First-principles data

Formula & Space group & System & Method & Remark & Result & experiment \\
\hline
B1 MgO & - & under uniaxial strain of -1.5% in the [110] direction & GLLB-SC & - & computed min. direct gap 8.013 eV & unstrained MgO (Fm-3m): band gap 7.8 eV (direct) \\
MgGa$_{2}$P$_{2}$ & R-3m, #166 & - & PBE & without LO-TO splitting & maximum zone-center phonon frequency (no LO-TO splitting) 309 cm-1 & - \\
LiZnSn2 & P-3m1 & - & MACE-MPA-0 (machine-learned potential) & without LO-TO splitting & maximum zone-center phonon frequency (no LO-TO splitting) 370 cm-1 & - \\
NbAs & I41md & - & HSE06 & - & computed energy gap 0.0 eV & band gap 0 eV (metallic, no gap) \\
Ag3Cu3Al2 & Pmm2 & - & AM05 & - & ΔH$_{f}$ -0.1 eV per atom & - \\
Ge2Sb2SeSTe3 & Cm & at 8 GPa & PW91 & - & computed energy gap 0.0 eV & - \\
SnWO$_{5}$ & Pmn2$_{1}$, #31 & - & LDA & - & average volume per atom 14 Å^3/atom & - \\
beta-H$_{2}$NiO$_{2}$ & - & (0001) plane strained biaxially by +1.5%, remaining dimensions unchanged & r²SCAN+rVV10 & - & maximum atom-resolved spin moment 1.691 Bohr magnetons; total energy per atom referenced to zero strain 2.393 meV per atom; avg. in-plane stress (+ = tension) 3.948 GPa & unstrained H2NiO2 (beta, brucite type, P-3m1): ordered moment 2 μB (powder, for Ni, neutron diffraction) \\
AlB$_{3}$As$_{2}$P$_{2}$ & Pmm2, #25 & - & PBE+D3(BJ) & - & ΔH$_{f}$ 0.4 eV per atom & - \\
FePtNi2 & P-6m2 & +1.2% uniaxial strain along [1-100] & PBE & - & density of states within about 0.2 eV of the Fermi energy 1.085 states/eV per atom; average v$_{F}$ 2.897 10⁵ m/s; spin polarization near E$_{F}$ -66.17 %; maximum atom-resolved spin moment 2.727 Bohr magnetons; total energy per atom referenced to zero strain 1.360 meV per atom; uniaxial stress σ (positive in tension) 2.980 GPa & - \\
PtGe & P6$_{3}$/mmc, #194 & - & WC & doubtful: it includes the strain energy of another functional's geometry & energy relative to the Pnma phase 45.39 meV per atom & - \\
ZnBi & Pbca, #61 & +0.8% (001) biaxial strain & SevenNet-l3i5 (machine-learned potential) & - & total energy per atom referenced to zero strain 0.441 meV per atom; avg. in-plane stress (+ = tension) 0.297 GPa & - \\
GeSi$_{3}$O$_{8}$ & C2, #5 & (001) plane strained biaxially by +2.4%, remaining dimensions unchanged & SCAN & - & conduction-band effective mass 0.60 m_e & - \\
Pt$_{2}$Si & P6$_{3}$/mmc, #194 & under an applied pressure of 6 GPa & PBE & doubtful & lattice parameter c 6.128 Å & - \\
Ba$_{2}$CaHf$_{3}$O$_{9}$ & P4/mmm, #123 & - & PBE & doubtful & orientationally averaged effective hole mass (harmonic average) 1.297 m_e & - \\
tetragonal CsO$_{2}$ & I4/mmm, #139 & - & PBEsol & - & density of states within about 0.2 eV of the Fermi energy 2.098 states/eV per atom; average v$_{F}$ 0.981 10⁵ m/s & - \\